ordered Si0.5Ge2.5N4 (Cc) | PET-OMat-S+D3(BJ) (machine-learned potential) | volume 12.2 Å³ per atom
niobium monoarsenide (I4_1md) | revTPSS | volume 17.3 Å³ per atom [experiment: volume 17.39 Å³/atom (diffraction)]
zinc-blende VN (F-43m) | GFN1-xTB (tight binding) | volume 9.5 Å³ per atom [experiment: VN (Fm-3m): volume 8.82 Å³/atom (293 K, diffraction)]
rubidium fluosilicate (Fm-3m) | vdW-DF | volume 17.0 Å³ per atom
Nb3Ag (Pm-3m) | DFT-PBE | volume 18.1 Å³ per atom
Ba3TaTi2O9 (P4/mmm), under 9 GPa | DFT-PBE | volume 12.8 Å³ per atom
K2CuGaBr6 (Fm-3m), at 3 GPa | revPBE | volume 27.9 Å³ per atom
LaLuTaNbO8 (P2), biaxial ε_∥ = -2%, (010) plane | DFT-PBEsol | volume 12.4 Å³ per atom
AlBN2 (P-4m2), biaxial ε_∥ = +1%, (100) plane | PBEsol+D3 | volume 8.2 Å³ per atom
hexagonal diamond elemental silicon (P6_3/mmc), [0001] axis strained uniaxially by +1.6% | DFT (r2SCAN) | volume 20.4 Å³ per atom [experiment: unstrained Si (Fd-3m): volume 20.02 Å³/atom (300 K, diffraction)]
CaSc2ZrO6 (R32) | DFT-PBE | volume 12.6 Å³ per atom
Ge2SiN4 (Imma) | PET-OMat-S (machine-learned potential) | volume 9.6 Å³ per atom
IrMn (P4/mmm), biaxial ε_∥ = -2.4%, (001) plane | SCAN | volume 12.6 Å³ per atom [experiment: unstrained IrMn (P4/mmm): volume 13.53 Å³/atom (diffraction)]
Sr2ZrSnO6 (P4/mmm) | DFT-PBEsol | volume 13.8 Å³ per atom
GeSi2C2Sn (Imm2), biaxial ε_∥ = +0.75%, (010) plane | DFT (LDA) | volume 14.7 Å³ per atom
ZrMoSi4 (F222) | DFT-PBEsol | volume 14.7 Å³ per atom